Computed values

formula, space group, system, functional, remark, result, lab value
K2GeF6, P-3m1, +0.75% uniaxial strain along [0001], PBEsol, -, average transverse strain -0.122 %, -
CdAl₂HfO₆, P-3m1, +3% biaxial strain in the (0001) plane, LDA, -, volume 11.2 Å³/atom, -
rock-salt InN, Fm-3m, "+1.5% biaxial strain in the (001) plane, other dimensions held", SevenNet-0 (machine-learned potential), -, energy difference ΔE with respect to the unstrained lattice 6.254 meV atom⁻¹; ⟨σ_∥⟩ (tension positive) 4.897 GPa, -
ZrAl₂Sn, Pmm2, -, PBE, -, cell length a 3.078 Å; b lattice parameter 5.077 Å; c 5.177 Å; theoretical density 5.418 g/cm³; largest Al–ligand distance in the first coordination shell 3.108 Å, -
K2Te, Fm-3m, +0.5% biaxial strain in the (110) plane, PBE, -, energy difference ΔE with respect to the unstrained lattice 0.164 meV atom⁻¹; ⟨σ_∥⟩ (tension positive) 0.115 GPa, -
rock-salt MgS, -, -, PBEsol, -, theoretical density 2.697 g/cm³; average nearest-neighbor distance ⟨d_NN⟩ 2.589 Å; cell length a 5.178 Å; average nearest-neighbor distance at the 6-coordinate Mg site 2.589 Å, "density 2.66 g/cm³ (calculated from X-ray cell), a = 5.2 Å (298 K, X-ray powder diffraction)"
TaMoC2, P4/mmm, -, r²SCAN, -, Debye characteristic temperature from elastic data 631.9 K, -
rhombohedral perovskite KNbO₃, -, started as R3c, PBEsol, -, theoretical density 4.654 g/cm³; average nearest-neighbor distance ⟨d_NN⟩ 2.070 Å; cell length a 5.658 Å; c 6.949 Å; shortest Nb nearest-neighbor distance 1.900 Å, KNbO3 (Amm2): density 4.59 g/cm³ (298 K)
In₅P₂AsBi₂, Cm, -, PET-OMAD-S (machine-learned potential), -, G_Hill 19.86 GPa; VRH Young's modulus 52.20 GPa; Poisson's ratio (Hill) 0.314; polycrystalline longitudinal sound velocity 3.444 km s⁻¹; v_t (polycrystal) 1.793 km s⁻¹; Debye characteristic temperature from elastic data 191.5 K, -
Mo₉PtNiCu, P4mm, -, r²SCAN, -, volume 14.8 Å³/atom, -
α-NaOH, Cmcm, started as P21/m, PBE, doubtful, b lattice parameter 11.56 Å, "b = 11.378 Å (294 K, X-ray diffraction, on the paper's own axes)"
rock-salt InTe, -, -1% biaxial strain in the (001) plane, SevenNet-0 (machine-learned potential), -, lowest zone-center optical phonon frequency (negative if imaginary) 43.49 cm-1, -
B2 IrAl, -, -, CHGNet 0.3.0 (machine-learned potential), -, G_Hill 58.70 GPa; VRH Young's modulus 161.9 GPa; elastic stiffness coefficient c11 281.8 GPa; elastic stiffness coefficient c12 194.8 GPa; elastic stiffness coefficient c44 71.78 GPa; Poisson's ratio (Hill) 0.379, -
InGaN₂, Pmc2₁, -1.5% uniaxial strain along [010], PBEsol, -, lowest zone-center optical phonon frequency (negative if imaginary) 88.74 cm-1, -
CaMgZn₄As₄, P2/m, +1.5% shear strain between [100] and [010], PBE, doubtful: the gap is so narrow that the bands may be crossed or inverted, calculated E_g^dir 0.099 eV, -
W₃Ru, P2/m, -, r²SCAN, -, shortest Ru–neighbor distance in the first coordination shell 2.705 Å; largest Ru–ligand distance in the first coordination shell 2.746 Å, -
Hg₂STe, P6₃mc, -, HSE06, -, calculated band-gap energy 0.00 eV, -
MnTe, I-4m2, -, PBE, -, maximum spin magnetic moment on a single atom 4.011 μB, "MnTe (NiAs type, P63/mmc): ordered moment 5 μB (for Mn)"
orthorhombic SiS2, Ibam, +1.6% biaxial strain in the (001) plane, PBE+D3(BJ), -, electron band mass 0.92 m_0, -
HfTiCu₂Ge₂, I4mm, -, PBEsol, -, D(E) averaged from about 0.4 eV below to about 0.4 eV above E_F 0.373 states/eV per atom, -
Sc4InN5, Immm, "+1.6% biaxial strain in the (010) plane, other dimensions held", PBE, -, average nearest-neighbor distance ⟨d_NN⟩ 2.267 Å; shortest In–neighbor distance in the first coordination shell 2.279 Å; largest In–ligand distance in the first coordination shell 2.389 Å, -
AlSb, F-43m, -, PBE, without LO-TO splitting, highest-frequency Γ mode without LO–TO splitting 305 cm-1, highest zone-centre phonon 319 cm⁻¹ (infrared reststrahlen reflectivity)
GeSnSe₄, -, nanosheet, HSE06, -, calculated band-gap energy 0.89 eV, -
MgPbO₃, Pm-3m, -, MACE-MPA-0 (machine-learned potential), -, lowest zone-center optical phonon frequency (negative if imaginary) -234.7 cm-1, -